{"compound": "AgAl6Co6Cu2", "space_group": "Fmmm, no. 69", "method": "PBEsol", "average distance from Ag to its 14 nearest neighbors [angstrom]": 2.798}
{"compound": "NiSi5Zr6", "space_group": "P-1, no. 2", "system": "distant pair", "method": "HSE06", "mean density of states in a window of roughly ±0.4 eV centred on EF [states/eV per atom]": 0.414}
{"compound": "Ge3SiTiW", "space_group": "C2, no. 5", "method": "PBEsol", "mean density of states in a window of roughly ±0.4 eV centred on EF [states/eV per atom]": 0.432}
{"compound": "CaClO2Y", "space_group": "C2/m, no. 12", "method": "r²SCAN", "mean atomic volume [A^3/atom]": 18.9}
{"compound": "Pt2Ni3Al5", "space_group": "P4/mmm", "system": "(110) surface, 4.2 Å film", "method": "PBEsol+DMFT", "calculated band gap Eg [eV]": 0.00}
{"compound": "Co5Ga6", "space_group": "Immm, no. 71", "method": "PBEsol", "Debye temperature ΘD from the average sound velocity [K]": 451.8}
{"compound": "AuBe5-type Ni5U", "system": "neutral H interstitial (H_i), 24 atoms per supercell", "method": "r²SCAN+rVV10", "calculated ε(lowest unoccupied) − ε(highest occupied) [eV]": 0.000}
{"compound": "rhombohedral cadmium titanate", "method": "HSE06", "threshold energy for strong absorption (10 per micrometer) [eV]": 4.978, "reflectance at 589 nm [%]": 12.98, "refractive index at 589 nm": 2.126, "589 nm extinction coefficient": 0.000, "refractive index at 193 nm": 2.320, "193 nm extinction coefficient": 1.316}
{"compound": "MnO4Pd", "space_group": "P-1, no. 2", "system": "substitutional W on the Mn site (W_Mn), sublattice concentration 1/6", "method": "HSE06", "remark": "doubtful: the moment doesn't fit the electron count, so bands are partly filled on this k-mesh", "calculated maximum gap around the Fermi energy [eV]": 0.828, "calculated ε(lowest unoccupied) − ε(highest occupied) [eV]": 0.000, "total magnetic moment per cell [μ_B]": 2.75, "largest local spin magnetic moment μ_spin [μ_B]": 3.039}
{"compound": "CaZnAsH", "space_group": "Cmc21", "method": "PET-OMat-S (machine-learned potential)", "mean atomic volume [A^3/atom]": 18.2}
{"compound": "BiSbSc2Ti2", "space_group": "I4mm, no. 107", "method": "AM05", "mean density of states in a window of roughly ±0.4 eV centred on EF [states/eV per atom]": 1.138}
{"compound": "Rh2Sn", "space_group": "Pnma, no. 62", "method": "HSE12", "mean density of states in a window of roughly ±0.4 eV centred on EF [states/eV per atom]": 0.454}
{"compound": "Ge2MnPt7", "space_group": "I4/mmm, no. 139", "method": "PBEsol", "polycrystalline transverse sound velocity [km s⁻¹]": 1.932, "Debye temperature ΘD from the average sound velocity [K]": 259.1}
{"compound": "Ag8Ni(110) surface", "space_group": "I4/mmm, no. 139", "system": "18.0 Å slab", "method": "LDA", "mean density of states in a window of roughly ±0.2 eV centred on EF [states/eV per atom]": 0.346}
{"compound": "MoS2Se2Ta", "space_group": "Pmc21, no. 26", "method": "r²SCAN+SOC", "mean density of states in a window of roughly ±0.4 eV centred on EF [states/eV per atom]": 0.446}
{"compound": "N3NbZr3(001) surface", "space_group": "Cmcm, no. 63", "system": "9.2 Å slab", "method": "PET-OMat-S (machine-learned potential)", "surface energy per unit area [J m-2]": 1.43}
{"compound": "BeCd2SeTe2", "space_group": "I-4m2, no. 119", "system": "substitutional Cu on the Be site (Cu_Be), sublattice concentration 1/5", "method": "HSE06", "calculated maximum gap around the Fermi energy [eV]": 1.669, "calculated ε(lowest unoccupied) − ε(highest occupied) [eV]": 0.000}
{"compound": "NaCl-type neptunium antimonide", "method": "LDA", "net magnetic moment μ [μB/atom]": 1.95}
{"compound": "Au4Ag", "space_group": "I4/mmm", "system": "In substituting for Ag, 1 in 5", "method": "PBEsol", "mean density of states in a window of roughly ±0.4 eV centred on EF [states/eV per atom]": 0.271}
{"compound": "Ag3In(10-10) surface", "space_group": "P63/mmc, no. 194", "system": "10.2 Å slab", "method": "LDA", "work function [eV]": 4.62}
{"compound": "As5Ca8P", "space_group": "I-4, no. 82", "system": "neutral interstitial As (As_i), 28-atom cell, chemical potentials of the pure elements", "method": "SCAN", "remark": "doubtful: it includes the strain energy of another functional's geometry", "defect formation enthalpy ΔHf [eV]": 0.07}
{"compound": "Ru5Sc6Sn", "space_group": "Immm, no. 71", "method": "r²SCAN", "unit cell dimension a [angstrom]": 4.562, "unit-cell parameter b [angstrom]": 6.615, "cell length c [angstrom]": 13.64, "density ρ [g/cm^3]": 7.211, "mean NN distance [angstrom]": 2.751, "shortest interatomic distance [angstrom]": 2.725}
{"compound": "RhRu2Ta", "space_group": "P4/mmm, no. 123", "system": "neutral Ru antisite on the Rh site (Ru_Rh), 32 atoms per supercell", "method": "r²SCAN+SOC", "mean density of states in a window of roughly ±0.4 eV centred on EF [states/eV per atom]": 0.928}
{"compound": "B4Co2Ti", "space_group": "Immm, no. 71", "system": "neutral B-site vacancy (V_B) (3-fold site), 35-atom cell, chemical potentials of the pure elements", "method": "HSE06", "remark": "doubtful: it includes the strain energy of another functional's geometry", "defect formation enthalpy ΔHf [eV]": 2.96}
{"compound": "CdSe3Zn2", "system": "neutral Zn-site vacancy (V_Zn) in a sheet, 36 atoms per supercell", "method": "LDA", "work function [eV]": 6.15}
{"compound": "BiO8V2Y", "space_group": "I-4m2, no. 119", "system": "substitutional H on the O site (H_O) (site 2 of 2), 4.17% H-doped", "method": "r²SCAN+D3(BJ)", "remark": "doubtful: differences from other cells or methods may come from unequal k-meshes, smearings or other settings", "largest local spin magnetic moment μ_spin [μ_B]": 0.694}
{"compound": "In2PdPtTi2", "space_group": "P-6m2, no. 187", "system": "substitutional Pb on the In site (Pb_In) (next to 3 Pd, 2 Pt and 6 Ti), sublattice concentration 1/12", "method": "r²SCAN+SOC", "mean density of states in a window of roughly ±0.4 eV centred on EF [states/eV per atom]": 0.709}
{"compound": "BiAlO3", "system": "(001) film, about 10 Å thick (on the ordered crystal's own axes)", "method": "HSE06", "VBM depth below vacuum [eV]": 6.53}
{"compound": "GeSc2Te4", "space_group": "R3m", "system": "P substituting for Te (site 1 of 4), 25% P", "method": "LDA", "mean density of states in a window of roughly ±0.4 eV centred on EF [states/eV per atom]": 0.288}
{"compound": "WMoPd4", "space_group": "P4/mmm", "method": "PET-OMat-S (machine-learned potential)", "ΔHf [eV per atom]": -0.09}
{"compound": "C15b Laves phase Cu4MgSn", "system": "substitutional Zn on the Sn site (Zn_Sn), sublattice concentration 1/4", "method": "r²SCAN", "substitution energy E_sub [eV]": 0.50}
{"compound": "rhombohedral bismuth selenide", "space_group": "R-3m, no. 166", "system": "substitutional Ga on the Bi site (Ga_Bi), sublattice concentration 1/14", "method": "SCAN0", "calculated maximum gap around the Fermi energy [eV]": 1.963, "calculated ε(lowest unoccupied) − ε(highest occupied) [eV]": 1.963, "measured": "undoped Bi2Se3 (quintuple-layer structure, R-3m): band gap 0.3 eV (ARPES)"}